Calculated properties

SevenNet-0 (machine-learned potential) run on BaPbTi2O6 in P4mm finished: volume = 13.3 Å³ per atom
GGA-PBEsol run on YScInN3 in P3m1, Pb-for-In substitution (Pb_In), substitution level 1/4 finished: substitution energy = 2.32 eV
optB88-vdW run on NaAgP4Bi2Se12 in P1 (remark: doubtful: it includes the strain energy of another functional's geometry) finished: energy of mixing from NaP2BiSe6 and AgP2BiSe6 in the P21 structure = 1.103 meV/atom
GGA-PBE run on SnPbGe2 in P3m1, (11-20) surface, film thickness 6.7 Å finished: mean distance to the nearest neighbour = 2.741 Å, distance between the film's outermost nuclei = 5.236 Å, shortest distance between two atoms = 2.708 Å
rSCAN run on BiTaS2Se2 in Cm finished: density of states within about 0.2 eV of the Fermi level = 0.211 states/eV per atom
r²SCAN run on alpha-caesium chloride in Pm-3m, (110) surface, film thickness 23.0 Å finished: calculated smallest direct gap = 5.293 eV; vs experiment: bulk CsCl (CsCl type, Pm-3m): band gap 8.3 eV (mostly low-temperature values)
GGA-PBEsol run on WC-type tantalum monocarbide finished: density of states within about 0.2 eV of the Fermi level = 0.843 states/eV per atom, mean Fermi velocity = 3.630 10⁵ m/s
MACE-MPA-0 (machine-learned potential) run on gallium sesquisulfide (Ga2S3) in Imm2, (100) surface, film thickness 5.4 Å finished: surface energy = 0.39 J/m²
vdW-DF-cx run on Ge2PbC3 in P3m1, B substituting for Ge (site 2 of 2), 1 in 8 (remark: doubtful: it includes the strain energy of another functional's geometry) finished: substitution energy = -0.05 eV
r²SCAN run on Sc2InN3 in Immm finished: lattice constant a = 3.230 Å, lattice constant b = 4.558 Å, lattice constant c = 9.621 Å, density = 5.785 g/cm³, mean distance to the nearest neighbour = 2.238 Å, mean distance from In to its 6 nearest neighbours = 2.315 Å
PBEsol+D3(BJ) run on zinc blende aluminium nitride finished: calculated smallest direct gap = 4.074 eV; vs experiment: AlN (F-43m): smallest direct gap 5.93 eV (film, spectroscopic ellipsometry)
r²SCAN run on V2N3 in P-3m1, (10-10) surface, 9.6 Å film finished: calculated band gap = 0.00 eV
GGA-PBE run on Ta3Nb3C2N4 in Cm finished: density = 10.59 g/cm³, mean distance to the nearest neighbour = 2.100 Å, lattice constant a = 7.855 Å, lattice constant b = 9.229 Å, lattice constant c = 5.223 Å, β of the conventional cell = 131.7 °
PET-OMat-S (machine-learned potential) run on C49 zirconium disilicide finished: volume = 16.8 Å³ per atom; vs experiment: volume 16.71 Å³/atom (diffraction)
GGA-PBE run on MgGeTi2O6 in R3 finished: mean electronic relative permittivity = 6.939, long-wavelength refractive index (mean over directions) = 2.634
GGA-PBEsol run on Sc2InGaAl2N6 in C2 (remark: doubtful: it includes the strain energy of another functional's geometry) finished: energy of mixing from ScInAlN3 and ScGaAlN3 in the Imm2 structure = 8.238 meV/atom